Computed values

When ScGa2Al3N6 [P3m1] is calculated with DFT-PBE, the lowest optical phonon at the zone centre (negative if imaginary) is 74.52 cm⁻¹, the mean electronic relative permittivity is 5.467, the long-wavelength refractive index (mean over directions) is 2.338 and the birefringence (extraordinary less ordinary index) is 0.008.
We ran B3LYP on boron nitride [F-43m] (under biaxial strain of -1.5% in the (111) plane) and found that its theoretical smallest direct gap is 10.71 eV. Experiment gives BN (hexagonal (layered), P63/mmc) a smallest direct gap of 6.42 eV (film, 300 K, photocurrent excitation spectroscopy).